{"compound": "CuC4N6", "space_group": "P42/mnm", "system": "on the lattice of MnC4N6", "method": "HSE06", "magnetic moment [μB/atom]": 0.09}
{"compound": "tetragonal HfFePd6", "space_group": "P4/mmm, #123", "method": "HSE06", "remark": "not the ground state", "magnetic moment [μB/atom]": 0.56}
{"compound": "cubic VSi", "space_group": "P213, #198", "method": "PBEsol", "volume [Å³/atom]": 12.9}
{"compound": "Rb2SiH6", "space_group": "Fm-3m", "system": "-2% biaxial strain in the (111) plane", "method": "r2SCAN", "electron effective mass [m_e]": 0.44}
{"compound": "rhombohedral Ba2BiI", "space_group": "R-3m, #166", "method": "r2SCAN+rVV10", "electron effective mass [m_e]": 0.38}
{"compound": "rhombohedral Hg6S3Se2Te", "space_group": "R3m, #160", "method": "MACE-MPA-0 (machine-learned potential)", "remark": "without LO-TO splitting", "highest zone-center phonon [cm-1]": 244}
{"compound": "Zn4GeTeSe4", "space_group": "I4/m", "method": "HSE06", "density of states within about 0.2 eV of the Fermi level [states/eV per atom]": 0.116}
{"compound": "orthorhombic AlBiS", "space_group": "Cmc21, #36", "system": "(001) in-plane biaxial strain of -2%", "method": "PBEsol", "remark": "doubtful", "energy relative to the unstrained cell [meV/atom]": 6.507}
{"compound": "orthorhombic RuF2I2", "space_group": "Cmmm, #65", "method": "LDA", "remark": "not the ground state", "magnetic moment [μB/atom]": 0.10}
{"compound": "CoPt4Ni2Cu", "space_group": "P4mm", "method": "optB86b-vdW", "magnetic moment [μB/atom]": 0.55}
{"compound": "cubic Cs2IrF6", "space_group": "Fm-3m, #225", "system": "(111) in-plane biaxial strain of +3%", "method": "PBEsol", "density of states within about 0.2 eV of the Fermi level [states/eV per atom]": 0.909, "spin polarisation near the Fermi level [%]": -99.54, "largest spin moment on one atom [μB]": 0.490, "energy relative to the unstrained cell [meV/atom]": 2.364, "mean in-plane stress, positive in tension [GPa]": 0.611}
{"compound": "hexagonal TaNi5", "space_group": "P-62m, #189", "method": "SevenNet-l3i5 (machine-learned potential)", "lowest optical phonon at the zone centre (negative if imaginary) [cm⁻¹]": 124.8}
{"compound": "tetragonal MnFeCo4Ga2", "space_group": "P4/mmm, #123", "method": "MACE-MPA-0 (machine-learned potential)", "formation energy [eV/atom]": -0.24}
{"compound": "trigonal ordered GaSi0.5Ge0.5O3", "space_group": "P31m, #157", "system": "at 6 GPa", "method": "HSE06", "volume [Å³/atom]": 11.6}
{"compound": "rhombohedral SiI3", "space_group": "R-3, #148", "method": "rev-vdW-DF2", "elastic constant C13 [GPa]": 2.59, "elastic constant C33 [GPa]": 17.98, "elastic constant C44 [GPa]": 3.75, "Poisson's ratio (Hill average)": 0.228}
{"compound": "hexagonal ZrCu2Ga", "space_group": "P63/mmc, #194", "method": "r2SCAN", "density of states within about 0.2 eV of the Fermi level [states/eV per atom]": 0.420}
{"compound": "rhombohedral Rh3Al3Si", "space_group": "R-3m, #166", "method": "r2SCAN", "formation energy [eV/atom]": -0.85}
{"compound": "Nb7C2N5", "space_group": "Immm", "system": "Immm order with 29% unlike pairs", "method": "optPBE-vdW", "density of states within about 0.4 eV of the Fermi level [states/eV per atom]": 0.468}
{"compound": "HfIrAu", "space_group": "Cmcm", "method": "r2SCAN", "remark": "doubtful", "lattice constant b [Å]": 8.896}
{"compound": "HfSnMgN", "space_group": "Cmcm", "method": "r2SCAN+rVV10", "density [g/cm³]": 6.720, "mean distance to the nearest neighbour [Å]": 2.316, "lattice constant a [Å]": 3.277, "lattice constant b [Å]": 21.53, "lattice constant c [Å]": 4.701, "mean distance from the Mg site to its 2 nearest neighbours [Å]": 2.793}
{"compound": "Ti2VPtN", "space_group": "P4/mmm", "system": "-1% biaxial strain in the (110) plane", "method": "r2SCAN", "volume [Å³/atom]": 12.9}
{"compound": "tetragonal VFe2Ni3", "space_group": "P4/mmm, #123", "system": "(001) in-plane biaxial strain of +2.4%", "method": "r2SCAN", "magnetic moment [μB/atom]": 1.19}
{"compound": "monoclinic Hf4N3", "space_group": "C2/m, #12", "system": "biaxially strained by -3% in the (001) plane, cell otherwise fixed", "method": "HSE06", "density of states within about 0.2 eV of the Fermi level [states/eV per atom]": 0.283, "energy relative to the unstrained cell [meV/atom]": 43.62, "mean in-plane stress, positive in tension [GPa]": -18.95}
{"compound": "rhombohedral CaIn2S4", "space_group": "R3m, #160", "observed": "CaIn2S4 (Fd-3m): optical gap 2.03 eV (powder, direct, hydrothermal microspheres, UV-Vis DRS Tauc plot)", "method": "HSE06+D3(BJ)", "calculated band gap [eV]": 1.80}
{"compound": "CaSiN2", "space_group": "P4/nmm", "method": "r2SCAN", "median energy of the optical transitions [eV]": 8.437}
{"compound": "Sb3Se4", "space_group": "R-3m", "system": "-1.2% uniaxial strain along [11-20]", "method": "HSE06+D3(BJ)", "density of states within about 0.2 eV of the Fermi level [states/eV per atom]": 0.294}
{"compound": "trigonal Sr3Ag2Zn2P4", "space_group": "P-3m1, #164", "system": "(10-10) in-plane biaxial strain of -1.2%", "method": "PET-OMat-S (machine-learned potential)", "volume [Å³/atom]": 22.4}
{"compound": "monoclinic Sr2Cu2ZrSe5", "space_group": "C2/m, #12", "system": "+1.5% axial strain in the [010] direction", "method": "SevenNet-l3i5 (machine-learned potential)", "volume [Å³/atom]": 24.0}
{"compound": "tetragonal Au2InSb", "space_group": "P4/mmm, #123", "method": "LDA", "density of states within about 0.2 eV of the Fermi level [states/eV per atom]": 0.400, "mean Fermi velocity [10⁵ m/s]": 10.33}
{"compound": "WAlO4", "space_group": "I41/a", "observed": "WAlO4 (C2/m): volume 9.78 Å³/atom (diffraction)", "method": "PET-MAD-S 1.6 (machine-learned potential)", "volume [Å³/atom]": 10.1}
{"compound": "rhombohedral SbAuF6", "space_group": "R-3, #148", "system": "same cell size and shape as RuAuF6", "method": "PBEsol", "mean distance to the nearest neighbour [Å]": 1.980, "mean distance from the Sb site to its 6 nearest neighbours [Å]": 1.916}
{"compound": "α-WO3", "space_group": "P4/nmm, #129", "system": "shear strain of +2.25% between the [001] and [100] directions", "observed": "WO3 (P21/c): band gap 2.8 eV (n-type)", "method": "PBEsol", "calculated band gap [eV]": 0.53}